Computed values

C15H8O4 in P-1 by r2SCAN+rVV10 => volume 10 Å³/atom
La4P3 in I-43d by r2SCAN+rVV10 => volume 26 Å³/atom
GdYP2 in R-3m by DFT-r2SCAN => volume 23 Å³/atom
Zr4ZnAlN2 in P-6m2 by DFT-r2SCAN => volume 16 Å³/atom
Na4Mn3TaS8 in R-3m by DFT-r2SCAN => volume 19 Å³/atom
Ba3RhO6 in C2/m by DFT-r2SCAN => volume 17 Å³/atom
Co2ZrSn in P63/mmc by DFT-r2SCAN => volume 16 Å³/atom; vs experiment: Co2ZrSn (Fm-3m): volume = 15.13 Å³/atom (diffraction)
Cu7Ag in C2/m by DFT-r2SCAN => volume 12 Å³/atom
Rb3VS3 in P21/c by r2SCAN+rVV10 => volume 30 Å³/atom
LaNiRu in Imma by DFT-r2SCAN => volume 18 Å³/atom
Sc7As2Te2 in Imm2 by DFT-r2SCAN => volume 22 Å³/atom
CaHf5N6 in C2/m by DFT-r2SCAN => volume 12 Å³/atom
NiPd5Se in P4/mmm by DFT-r2SCAN => volume 16 Å³/atom
C18H20N8O2Pd in P-1 by r2SCAN+rVV10 => volume 9 Å³/atom
Rb6BaI8 in Fm-3m by r2SCAN+rVV10 => volume 52 Å³/atom
ScNbAl2 in P4/mmm by DFT-r2SCAN => volume 18 Å³/atom